{"formula": "β-BaZrF6", "lab value": "volume 15.02 Å³/atom (293 K, diffraction)", "xc": "GGA-PBE", "volume [Å³/atom]": 15.5}
{"formula": "YCu2GeSi", "sg": "I4mm, tetragonal", "xc": "r²SCAN", "volume [Å³/atom]": 16.1}
{"formula": "NaLuO2", "sg": "P63/mmc, hexagonal", "xc": "GGA-PBE", "magnetic moment [μB/atom]": 0.00}
{"formula": "TiSe2S", "sg": "P21/m", "xc": "r2SCAN+rVV10", "formation energy [eV/atom]": -1.02}
{"formula": "CdFe2F6", "sg": "C2/m", "xc": "r2SCAN+U", "volume [Å³/atom]": 13.2}
{"formula": "Ti2MnFeCo4", "sg": "P4/mmm, tetragonal", "case": "no spin", "xc": "r²SCAN", "volume [Å³/atom]": 11.2}
{"formula": "BiCdO2I", "sg": "Amm2", "lab value": "BiCdO2I (alloy, I4/mmm): band gap 2.52 eV (nanostructure, optical absorption edge)", "xc": "HSE", "theoretical least direct gap [eV]": 2.84}
{"formula": "S8O", "sg": "Cm, monoclinic", "xc": "r2SCAN+D4", "formation energy [eV/atom]": -0.10}
{"formula": "MnSe2O5", "sg": "Fdd2, orthorhombic", "xc": "r2SCAN+U", "formation energy [eV/atom]": -1.13}
{"formula": "NiCoF6", "sg": "C2/c", "xc": "r2SCAN+U", "density [g/cm³]": 4.07, "energy above competing phases [meV/atom]": 52}
{"formula": "Zr2CO2", "sg": "R-3m, rhombohedral", "xc": "r2SCAN+rVV10", "volume [Å³/atom]": 13.6}
{"formula": "CsTaI6", "sg": "C2/c, monoclinic", "xc": "HSE", "theoretical least direct gap [eV]": 1.64}
{"formula": "Ca2ZnAl3", "sg": "P63/mmc, hexagonal", "xc": "r²SCAN", "formation energy [eV/atom]": -0.33}
{"formula": "CaLa3V4O12", "sg": "P-42m, tetragonal", "case": "double counting: following, kelvin: 600", "xc": "PBEsol+DMFT at 600 K, paramagnetic", "paramagnet's gap by DMFT [eV]": 0.0, "mass enhancement by DMFT": 4.5, "electronic heat capacity coefficient γ by DMFT, per formula unit [mJ/(mol K²)]": 196.9, "paramagnet's largest lasting local moment along one axis by DMFT [μB]": 1.5, "largest instantaneous local moment along one axis by DMFT [μB]": 1.95}
{"formula": "AuSnF8", "sg": "P-1", "case": "no spin", "xc": "r²SCAN", "volume [Å³/atom]": 14.2}
{"formula": "Na3Ag2Te2I", "sg": "R-3m, rhombohedral", "xc": "r2SCAN+rVV10", "density [g/cm³]": 4.98, "cohesive energy [eV/atom]": 2.83}
{"formula": "Ag6GeO4I2", "sg": "R3, rhombohedral", "xc": "r²SCAN", "volume [Å³/atom]": 20.1}
{"formula": "MnPdF4", "sg": "I-4m2, tetragonal", "xc": "r2SCAN+U", "density [g/cm³]": 4.41, "energy above competing phases [meV/atom]": 83}
{"formula": "Hg4OF6", "sg": "P63mc, hexagonal", "xc": "r²SCAN", "magnetic moment [μB/atom]": 0.00}
{"formula": "BPS3", "sg": "P213, cubic", "case": "start: r²SCAN", "xc": "GW (G₀W₀@r2SCAN)", "theoretical band gap [eV]": 4.29}
{"formula": "Rb2V2HCl5", "sg": "Amm2, orthorhombic", "xc": "r2SCAN+U+rVV10", "magnetic moment [μB/atom]": 0.60}
{"formula": "Sc2Se3", "sg": "Fddd", "xc": "diffusion Monte Carlo on cohesion (with LDA's fixed nodes, against r2SCAN)", "correction by diffusion Monte Carlo to the cohesive energy [eV per atom]": -0.11}
{"formula": "Pb2NiTeO6", "sg": "R-3", "xc": "r2SCAN+U", "magnetic moment [μB/atom]": 0.00}
{"formula": "BaNi2Si2", "sg": "Cmcm", "lab value": "volume 19.70 Å³/atom (diffraction)", "xc": "r²SCAN", "volume [Å³/atom]": 19.7}